Computed values

[GGA-PBEsol] SrF2 (space group Pnma) (remark: without LO-TO splitting): top optical phonon = 368 cm-1; vs lab value: SrF2 (fluorite, Fm-3m): highest zone-centre phonon 383 cm⁻¹ (300 K)
[PET-OMat-S (machine-learned potential)] CuAl2-type Zr₂Fe, +1.5% [100] uniaxial strain, lateral dimensions fixed (remark: without LO-TO splitting): top optical phonon = 211 cm-1
[GGA-PBE] double perovskite Ba₂ZnMoO₆, 8 GPa (remark: without LO-TO splitting): top optical phonon = 786 cm-1; vs lab value: Ba2ZnMoO6 (Fm-3m) at ambient pressure: highest zone-centre phonon 785 cm⁻¹ (powder, Raman)
[SevenNet-l3i5 (machine-learned potential)] Y₂GaVO₇ (space group Cm) (remark: without LO-TO splitting): top optical phonon = 912 cm-1